DFT results

formula & space group & case & theory & V/N [Å^3/atom] & measured \\
\hline
HfScTa2Ga2 & Imma & - & DFT (PBEsol) & 18.5 & - \\
β-TeO3 & - & -1.6% isotropic strain within the (10-10) plane & DFT (PBEsol) & 11.4 & unstrained TeO3 (R-3c): volume 11.27 Å³/atom (diffraction) \\
MoPt2Ni & P4/mmm & - & OFR2 & 13.9 & - \\
Ba4PdPt3Te4 & C2 & - & DFT (PBEsol) & 28.1 & - \\
SnPbGe2Te6 & P312 & - & r2SCAN+rVV10 & 33.4 & - \\
Ca2ZnAl6 & C2/m & - & PET-MAD-S 1.6 (machine-learned potential) & 20.0 & - \\
Rb2PbCd2Se4 & C2/m & - & DFT (PBEsol) & 30.4 & - \\
MgCu2Se2 & P-3m1 & - & DFT-LDA & 16.9 & - \\
BeCu2SnSe2S2 & C2 & - & HSE06 hybrid DFT & 20.1 & - \\
V2Ni2GeSi & P4mm & - & r2SCAN-L & 12.6 & - \\
ordered Sr0.75Ca0.25Cl2 & Pm-3m & - & PET-OMat-S (machine-learned potential) & 28.2 & - \\
HfZr3CN3 & P3m1 & - & r2SCAN+SOC & 12.2 & - \\